DFT results

When NbW3Se8 (Imm2) is calculated with LDA (remark: doubtful), the N(E) within ~0.4 eV of EF is 0.264 states/eV per atom.
We ran PBEsol on ZrFe6Ge6 (P6/mmm) (spins ferromagnetic) and found that its N(E) within ~0.4 eV of EF is 0.911 states/eV per atom, its DOS spin polarization near EF is -23.03 % and its highest spin magnetic moment among all atomic sites is 1.816 μ_B. When ZrFe6Ge6 (P6/mmm) is measured, the ordered moment is 1.96 μB (for Fe, 2 K, powder neutron diffraction).
When HfVO4 (Pc, no. 7) is calculated with LDA (remark: doubtful), the N(E) within ~0.4 eV of EF is 0.426 states/eV per atom and the DOS spin polarization near EF is 91.75 %.
When HfW2TiO8 (Pmmm, no. 47) (-1.6% isotropic strain within the (010) plane) is calculated with LAK, the N(E) within ~0.4 eV of EF is 0.549 states/eV per atom.
When NbW3S5Se3 (Pm, no. 6) is calculated with PBE+D3(BJ) (remark: doubtful), the N(E) within ~0.4 eV of EF is 0.264 states/eV per atom.
When As (Imma, no. 74) (external pressure of 2 GPa) is calculated with LDA, the N(E) within ~0.4 eV of EF is 0.146 states/eV per atom.
When Ti3Mo3Al2C4 (P3m1, no. 156) (external pressure of 2.5 GPa) is calculated with LAK, the N(E) within ~0.4 eV of EF is 0.394 states/eV per atom.
We ran PBE on α-Na2Ti3Cl8 and found that its N(E) within ~0.4 eV of EF is 0.570 states/eV per atom, its DOS spin polarization near EF is 94.46 % and its highest spin magnetic moment among all atomic sites is 1.472 μ_B.
When Zr4Ti3N7 (C2/m) (+2% biaxial strain in the (001) plane) is calculated with LDA, the N(E) within ~0.4 eV of EF is 0.381 states/eV per atom.
We ran LDA on NbWS2Se2 (Pm) (+0.75% uniaxial strain along [010]) and found that its N(E) within ~0.4 eV of EF is 0.382 states/eV per atom.
When Bi7AsSe4 (P3m1, no. 156) (+3% shear, axes [1-100] and [0001]) is calculated with PBE+D3(BJ), the N(E) within ~0.4 eV of EF is 0.389 states/eV per atom and the shear stress is 0.481 GPa.
We ran PBE+D3(BJ) on NbW3S7Se (P3m1) and found that its N(E) within ~0.4 eV of EF is 0.191 states/eV per atom.
When W2MoReS8 (P3m1, no. 156) is calculated with PBE+D3(BJ), the N(E) within ~0.4 eV of EF is 0.250 states/eV per atom.
We ran LDA on violarite (FeNi2S4) (Fd-3m, no. 227) (+1.5% isotropic strain within the (111) plane) and found that its N(E) within ~0.4 eV of EF is 0.557 states/eV per atom.
When Ba2YCu3O8 (P4/mmm, no. 123) (+1.5% isotropic strain within the (100) plane) is calculated with AM05, the N(E) within ~0.4 eV of EF is 0.586 states/eV per atom.
We ran LDA on Cr3SnO8 (C2/m, no. 12) (biaxially strained by +2.25% in the (001) plane, cell otherwise fixed) and found that its N(E) within ~0.4 eV of EF is 0.350 states/eV per atom, its highest spin magnetic moment among all atomic sites is 1.998 μ_B, its energy relative to the unstrained structure is 15.98 meV per atom and its mean in-plane stress (negative in compression) is 11.78 GPa.